Computed values

Task: estimate the MACE-MPA-0 (machine-learned potential) result for Sr₂InTaO₆ (P2₁/c, No. 14).
Answer: V/N 14 Å³ per atom
Experiment gives Sr2InTaO6 (P21/c) a volume of 13.35 Å³/atom (diffraction).